Simulation summary

In experiments on LiNbO3 (R3c), the volume is 10.61 Å³/atom (293 K, diffraction). When LiNbO<sub>3</sub> (lithium niobate) (space group R3) (NM calculation) is calculated with DFT-r2SCAN, the atomic volume is 11.2 Å^3/atom. When ordered Mg<sub>0.5</sub>Cd<sub>0.5</sub>Se (space group P-4m2) is calculated with DFT-r2SCAN, the atomic volume is 27.5 Å^3/atom.